First-principles data

Crystal & Space group & Case & Method & Remark & Result & observed \\
\hline
hexagonal AlC$_{2}$HfNb$_{2}$ & #194 & - & PBEsol & - & energy of formation -0.7 eV per atom & - \\
trigonal Sb$_{2}$ScY & #164 & neutral vacancy on the scandium sublattice (VSc), 36-site supercell & LDA & - & density of states within about 0.4 eV of the Fermi level 0.365 states/eV per atom & - \\
HfZrCSb & P-3m1 & neutral Hf vacancy, 32-atom cell, from the pure elements & PET-OMAD-S (machine-learned potential) & - & defect formation energy 4.0 eV & - \\
tetragonal NiSi$_{2}$YZn & #119 & - & LDA & doubtful: it includes the strain energy of another functional's geometry & energy of formation -0.7 eV per atom & - \\
tetragonal EuGe$_{3}$Pd & #107 & - & HSE06 & - & calculated band gap 0.0 eV & - \\
alpha′-Ga$_{2}$S$_{3}$ & #9 & gold on the gallium site (AuGa) (site 1 of 2), site fraction 1/24 & HSE06 & - & calculated widest gap near the Fermi level 2.232 eV; calculated gap between filled and empty levels 0.637 eV & undoped Ga2S3 (α, monoclinic, Cc): optical gap 3.44 eV \\
orthorhombic Ba$_{3}$Ge$_{4}$ & #65 & neutral vacancy on the germanium sublattice (VGe) (site 1 of 4), 28-atom cell, Ba-rich growth conditions & PBEsol & - & defect formation energy 0.2 eV & - \\
rhombohedral Ni$_{4}$Pt$_{3}$ & #166 & (11$\bar{2}$0) facet, film thickness 6.6 Å & PET-OMat-S (machine-learned potential) & - & surface energy 2.0 J/m² & - \\
beta-Al$_{9}$Mn$_{3}$Si & - & - & LDA & doubtful: the moment doesn't fit the electron count, so bands are partly filled on this k-mesh & largest spin moment on one atom 0.888 μB & - \\
CaScSe2 & P4/nmm & (100) surface, 4.0 Å film & r2SCAN & - & mean distance to the nearest neighbour 2.677 Å; distance between the film's outermost nuclei 2.602 Å; shortest distance between two atoms 2.596 Å & - \\
tetragonal C$_{2}$Ge$_{7}$Sn & #119 & - & PET-OMAD-S (machine-learned potential) & - & elastic constant C44 50.51 GPa; Poisson's ratio (Hill average) 0.312; Vickers hardness (empirical estimate) 5.635 GPa; longitudinal speed of sound in a polycrystal 4.880 km/s; transverse speed of sound in a polycrystal 2.551 km/s; elastic Debye temperature 319.2 K & - \\
D022 TaNi3 & I4/mmm & (100) surface, 5.4 Å film & r2SCAN+rVV10 & - & density of states within about 0.2 eV of the Fermi level 1.074 states/eV per atom & - \\
cubic AlCuRhSc & #216 & (110) facet, film thickness 10.9 Å & SG4 & doubtful: it includes the strain energy of another functional's geometry & surface energy 1.6 J/m² & - \\
rock salt SnTe & - & calcium on the tin site (CaSn), site fraction 1/16 & r2SCAN & - & lattice constant a 6.378 Å; mean distance from the doped site to its 6 nearest neighbours 3.185 Å; change in volume per atom 0.309 % & - \\
orthorhombic GeHf$_{3}$SiTa & #39 & - & r2SCAN & - & volume 18 Å³ per atom & - \\
trigonal Al$_{3}$NbRu$_{6}$Ti$_{2}$ & #164 & (10$\bar{1}$0) facet, film thickness 3.7 Å & r2SCAN+SOC & - & work function 4.3 eV & - \\
NdSF & P4/nmm & - & CHGNet 0.3.0 (machine-learned potential) & - & volume 18 Å³ per atom & volume 17.88 Å³/atom (diffraction) \\
tetragonal MgRu$_{2}$Sc$_{3}$ & #123 & - & PBEsol & - & volume 18 Å³ per atom & - \\
LaZrPd2 & P4/mmm & (110) surface, 7.1 Å film & HSE06 & doubtful & density of states within about 0.2 eV of the Fermi level 0.355 states/eV per atom & - \\
monoclinic SeTeZn$_{2}$ & #8 & (010) facet, film thickness 4.1 Å & HSE06 & - & electron affinity 2.8 eV & - \\
MgSbSe2I & C2/m & (010) surface, 4.0 Å film & HSE06 & - & surface energy 0.2 J/m² & - \\
tetragonal NTi$_{2}$V$_{2}$ & #123 & - & PBEsol & - & density 5.464 g/cm³; mean distance to the nearest neighbour 2.147 Å; mean distance from Ti to its 2 nearest neighbours 2.049 Å; mean distance from V to its 2 nearest neighbours 2.360 Å & - \\
tetragonal Co$_{2}$Nb$_{8}$RhSb$_{4}$ & #121 & neutral vacancy on the cobalt sublattice (VCo), vs. pure elements, 30 atoms/cell & PBEsol & - & defect formation energy 2.6 eV & - \\
monoclinic ordered Rb₀.₅K₀.₅GeH₃ & Pm & - & r2SCAN & - & transverse speed of sound in a polycrystal 1.709 km/s; elastic Debye temperature 215.9 K & - \\